{"formula": "OsMgGe2", "sg": "Cmcm, orthorhombic", "xc": "r2SCAN, harmonic", "lowest Γ-point optical phonon frequency (r2SCAN, negative if imaginary) [cm⁻¹]": 110, "highest Γ-point phonon frequency without LO-TO splitting (r2SCAN) [cm⁻¹]": 315, "lowest cell-doubling phonon frequency (r2SCAN, negative if imaginary) [cm⁻¹]": 64, "wavenumber of the largest imaginary mode at the r²SCAN level (written as negative, 0 if absent) [cm⁻¹]": 0, "maximum phonon frequency (r2SCAN) [cm⁻¹]": 339, "centre of gravity of the r²SCAN vibrational density of states [cm⁻¹]": 187}
{"formula": "WCoBaO6", "sg": "P312, trigonal", "xc": "r2SCAN+U", "crystal density [g/cm3]": 6.16, "decomposition energy ΔE_d (compound minus competing phases) [meV atom⁻¹]": 121}
{"formula": "Rb2PdSb2", "sg": "Cmcm", "xc": "r2SCAN+rVV10", "net magnetic moment μ [μB/atom]": 0.00}
{"formula": "V2Rb7Cl11", "sg": "C2/m, monoclinic", "xc": "r2SCAN+rVV10", "crystal density [g/cm3]": 3.26, "decomposition energy ΔE_d (compound minus competing phases) [meV atom⁻¹]": 35, "cohesive energy [eV per atom]": 3.64}
{"formula": "BeNaAs", "sg": "P4/nmm, tetragonal", "xc": "HSEsol", "net magnetic moment μ [μB/atom]": 0.00}
{"formula": "Co2RbTeO6", "sg": "C2, monoclinic", "xc": "r2SCAN+rVV10", "net magnetic moment μ [μB/atom]": 0.00}
{"formula": "CoNaN", "sg": "P4/nmm, tetragonal", "xc": "DFT (r2SCAN)", "computed band gap [eV]": 0.00}
{"formula": "InMnO3", "sg": "P63/mmc, hexagonal", "xc": "r2SCAN+U", "crystal density [g/cm3]": 6.22, "decomposition energy ΔE_d (compound minus competing phases) [meV atom⁻¹]": 4}
{"formula": "CrFeO3", "sg": "Pnma, orthorhombic", "xc": "DFT (r2SCAN)", "formation energy per atom [eV per atom]": -2.04}
{"formula": "Pt2Co5Fe", "sg": "P4/mmm, tetragonal", "xc": "DFT (r2SCAN)", "decomposition energy ΔE_d (compound minus competing phases) [meV atom⁻¹]": 41, "DOS(E_F) [per eV per atom]": 0.71}
{"formula": "Be6B2Se9", "sg": "P31m, trigonal", "xc": "DFT (r2SCAN)", "K_0 [GPa]": 75}
{"formula": "SnZnLa", "sg": "P63/mmc, hexagonal", "xc": "DFT (r2SCAN)", "volume [Å3/atom]": 26.4}
{"formula": "VF4", "sg": "Pmna", "xc": "r2SCAN+rVV10", "volume [Å3/atom]": 12.1, "experimental value": "VF4 (P21/c): volume = 12.83 Å³/atom (diffraction)"}
{"formula": "VKHCl2", "sg": "Cmcm, orthorhombic", "xc": "r2SCAN+rVV10", "volume [Å3/atom]": 20.3}
{"formula": "CuLiO", "sg": "I4/mmm, tetragonal", "xc": "G0W0 with the Bethe-Salpeter equation (from r2SCAN)", "lowest direct exciton energy (G0W0+BSE) [eV]": 2.06, "computed binding energy of the exciton associated with the optical gap [eV]": 0.54}
{"formula": "SnAg2Tl2Te4", "sg": "Fmm2, orthorhombic", "xc": "hybrid DFT (HSE06)", "volume [Å3/atom]": 32.0}